Calculated properties

* CdCrS2 (R3m, no. 160): PET-OMat-S (machine-learned potential) atomic volume 23.3 A^3/atom
* HfSiO4 (hafnium silicate) (F-43m, no. 216): PBE atomic volume 23.3 A^3/atom; vs lab value: HfSiO4 (I41/amd): volume 10.73 Å³/atom (diffraction)